DFT results

1. Ag6O8Te (R-3): r²SCAN formation enthalpy -0.38 eV atom⁻¹
2. barium palladium arsenide BaPd2As2 (I4/mmm): r²SCAN formation enthalpy -0.85 eV atom⁻¹
3. yttrium bismuth oxide Y3BiO6 (R-3): r2SCANh formation enthalpy -3.15 eV atom⁻¹
4. h-N3W2: r2SCAN+rVV10 formation enthalpy -0.24 eV atom⁻¹
5. Ca2InAsN4 (P21): HSE06 formation enthalpy -0.43 eV atom⁻¹
6. Fe2MnSi (Fm-3m): r²SCAN formation enthalpy -0.18 eV atom⁻¹
7. indium aluminum phosphide In2AlP3 (I-4m2): r2SCAN+rVV10 formation enthalpy -0.46 eV atom⁻¹
8. erbium iron germanide ErFe3Ge2 (P6_3/mmc): r²SCAN formation enthalpy -0.37 eV atom⁻¹
9. mercury beryllium selenide HgBeSe2 (I-42d): r2SCANh formation enthalpy -0.60 eV atom⁻¹
10. cesium lutetium zinc sulfide CsLuZnS3 (Cmcm): r2SCAN+rVV10 formation enthalpy -1.76 eV atom⁻¹
11. antiperovskite Eu3OSn: r²SCAN formation enthalpy -1.74 eV atom⁻¹
12. β-NNb2: PBEsol formation enthalpy -1.07 eV atom⁻¹; vs lab value: formation enthalpy = -255.6 kJ/mol, or -0.8832 eV/atom (298.15 K, combustion bomb calorimetry)
13. BaHfO6SrZr (F-43m): HSE06 formation enthalpy -3.41 eV atom⁻¹
14. CaCu3Mn3O12Ru (R-3): r²SCAN formation enthalpy -1.67 eV atom⁻¹
15. CdGeI4 (C2/m): r2SCAN+rVV10 formation enthalpy -0.50 eV atom⁻¹
16. gadolinium scandium aluminum oxide Gd11ScAl20O48 (F222): r²SCAN formation enthalpy -3.51 eV atom⁻¹
17. intermetallic Pr2CuGa7 (P4mm): r²SCAN formation enthalpy -0.55 eV atom⁻¹
18. calcium scandium telluride CaSc2Te4 (C2/m): r2SCAN+rVV10 formation enthalpy -1.56 eV atom⁻¹
19. hafnium zirconium nitride HfZrN2 (R-3m): PBEsol formation enthalpy -1.91 eV atom⁻¹
20. intermetallic Ho2Ni2Al (Immm): r²SCAN formation enthalpy -0.57 eV atom⁻¹
21. Sc2TaCo5B2 (P4/mbm): r²SCAN formation enthalpy -0.42 eV atom⁻¹
22. Cu4TeS3 (P3m1): r²SCAN formation enthalpy -0.21 eV atom⁻¹
23. CaMnFeGe2 (P4/nmm): r²SCAN formation enthalpy -0.40 eV atom⁻¹
24. coloradoite (HgTe): r2SCANh formation enthalpy -0.24 eV atom⁻¹; vs lab value: formation enthalpy = -33.89 kJ/mol
25. AsSeTe (C2/m): rev-vdW-DF2 formation enthalpy -0.03 eV atom⁻¹
26. ilmenite-type NaNbO3 (R-3): HSE06 formation enthalpy -2.60 eV atom⁻¹; vs lab value: NaNbO3 (orthorhombic, Pbcm): formation enthalpy = -1287 kJ/mol (298 K)
27. CaAl2Si2-type BaMg2As2 (P-3m1): r2SCAN+rVV10 formation enthalpy -1.15 eV atom⁻¹
28. indium niobium selenide In17NbSe27 (P1): r2SCAN+rVV10 formation enthalpy -0.66 eV atom⁻¹
29. zirconium vanadium germanide ZrVGe (P4/nmm): r²SCAN formation enthalpy -0.76 eV atom⁻¹
30. intermetallic Y5Ga3 (C2/c): r²SCAN formation enthalpy -0.60 eV atom⁻¹
31. Ag4S5Te (I4/m): r2SCAN+rVV10 formation enthalpy -0.06 eV atom⁻¹
32. rubidium gadolinium bromide Rb3GdBr6 (C2): r2SCAN+rVV10 formation enthalpy -2.02 eV atom⁻¹